Crystal	Space group	System	Theory	Remark	Volume [Å³/atom]	measured
tetragonal Na3O4Re	I-42m, tetragonal	-	GGA-PBEsol	-	14	-
monoclinic C2Sc2Ta	C2/c, monoclinic	-	HSE	-	14	-
cubic BaCrO6SrTa	F-43m, cubic	-	HSE	not the ground state	13	-
tetragonal Cu4In	I4/m, tetragonal	-	r²SCAN	-	13	-
tetragonal CoGa4Ge4Ni3	I-42m, tetragonal	-3.6% uniaxial strain along [110]	r2SCAN+rVV10	-	14	-
orthorhombic Br3Cs2F3KMo	Fmm2, orthorhombic	-	GGA-PBEsol	-	28	-
trigonal Mg5S2Te4Zn	P3m1, trigonal	-	AM05	-	29	-
Ge5Si3C6	Cm	-	GGA-PBEsol	-	13	-
rhombohedral ordered Mg0.5Zn0.5O	R3m, rhombohedral	at 6 GPa	rigid-ion Morse (force field)	-	11	-
MgZn3Y2Si4	Fmmm	-	DFT-LDA	-	17	-
trigonal Al3In3NP5	P3m1, trigonal	-	r2SCANh	-	21	-
trigonal Ba2F6Zn	P-3m1, trigonal	-	HSE	-	15	-
trigonal BaHInSn	P3m1, trigonal	-	GGA-PBEsol	-	26	-
orthorhombic AlGa2N3	C222_1, orthorhombic	-	GGA-PBEsol	-	11	-
hexagonal AlB6Nb2	P6/mmm, hexagonal	-	BEEF-vdW	-	9	-
ZnV2Te4	C2/m	-	HSE12	-	25	-
tetragonal ordered In0.5Ga0.25Al0.25P	P-4m2, tetragonal	-	DFT-LDA	-	22	-
trirutile-type Bi2MgO6	-	-	BEEF-vdW	-	13	-
orthorhombic ordered RuCuZn1.5Cd0.5	Fmmm, orthorhombic	+1% biaxial strain in the (001) plane	AM05	-	14	-
rhombohedral CoHf2V3	R-3m, rhombohedral	+2% uniaxial strain along [11-20]	r²SCAN	-	16	-
orthorhombic Ge2Si4Ta2W	C222, orthorhombic	-	GGA-PBEsol	-	14	-
cubic MoScV4	F-43m, cubic	-	OFR2	-	15	-
chalcopyrite AgGaS2	-	+0.75% uniaxial strain along [001]	WC	-	21	unstrained AgGaS2 (I-42d): volume = 21.15 Å³/atom (diffraction)
tetragonal As2Bi2Pd4Zr3	I-42m, tetragonal	-	DFT-LDA	-	21	-